Simulation summary

Q: What does HSE06, as a correction to r²SCAN+rVV10 give for the (112) AlPO₄ surface (I4̄, No. 82) (remark: from the mean of two faces 1.9 eV apart; about 1.0 eV more on a face of like energy)?
A: The IP (HSE06) is 10.43 eV and the electron affinity χ of the lowest-energy surface calculated with HSE06 is 2.62 eV.

Q: What does HSE06, as a correction to r²SCAN+rVV10 give for the (001) Ag₂HgSiSe₄ surface (I4̄2m, No. 121)?
A: The IP (HSE06) is 5.36 eV and the electron affinity χ of the lowest-energy surface calculated with HSE06 is 4.33 eV.

Task: estimate the HSE06, as a correction to r²SCAN+rVV10 result for the (100) surface plane of rhodium niobium oxide (RhNbO₄) (I4₁md, No. 109).
Answer: IP (HSE06) 7.25 eV and HSE06 electron affinity 4.74 eV

Q: What does HSE06, as a correction to r²SCAN+rVV10 give for the (010) surface of Li3VO4 (Pmn21)?
A: The IP (HSE06) is 7.51 eV and the electron affinity χ of the lowest-energy surface calculated with HSE06 is 1.76 eV.

Q: What does HSE06, as a correction to r²SCAN+rVV10 give for the (100) surface plane of GdO(NO₃) (Aem2, No. 39)?
A: The IP (HSE06) is 9.03 eV and the electron affinity χ of the lowest-energy surface calculated with HSE06 is 4.32 eV.

Q: What does HSE06, as a correction to r²SCAN+rVV10 give for the (102) surface of Cu2BeGeTe4 (I-4)?
A: The IP (HSE06) is 5.45 eV and the HSE06 electron affinity is 4.59 eV.

When the (110) surface of ZnTe (F-43m) is measured, the ionisation energy is 5.76 eV ((110) face). When ZnTe (cubic, F-43m) is measured, the electron affinity is 3.53 eV (298 K).
Task: estimate the HSE06, as a correction to r²SCAN+rVV10 result for the (110) surface plane of zinc telluride (ZnTe).
Answer: IP (HSE06) 5.64 eV and electron affinity χ of the lowest-energy surface calculated with HSE06 3.34 eV

Task: estimate the HSE06, as a correction to r²SCAN+rVV10 result for the (001) Bi₈Se₃S₉ surface (P1̄, No. 2) (atoms: as cut).
Answer: IP (HSE06) 5.76 eV and HSE06 electron affinity 4.13 eV